tetragonal PdKCsH2 in I4mm, #107 | r2SCAN | energy of formation -0.29 eV/atom
monoclinic Al2In2PSb3 (010) in Cm, #8, 4.4 Å thick film | HSE06 | surface energy 0.44 J/m2
monoclinic AlKS2 in C2/c, #15 | HSE06 | computed smallest direct gap 4.518 eV
tetragonal HfNiP2 in P4/nmm, #129, cobalt substituting for nickel (Co_{Ni}), on 1 of 8 sublattice sites | PBEsol | substitution energy 0.18 eV
CdS in P42/mnm | LDA | computed smallest direct gap 0.951 eV; vs measured: CdS (P63mc): band gap = 2.42 eV
monoclinic Bi6As2SbS11 in Cm, #8, middle impurity pair | PBEsol | computed widest gap near the Fermi level 0.487 eV | computed gap between filled and empty levels 0.487 eV
hexagonal Ca3TeC3 in P-6m2, #187 | PBEsol | volume 19.9 Å³/atom
monoclinic V2TaN (001) in C2/m, #12, 11.3 Å thick film | LDA | net moment 0.10 μB/atom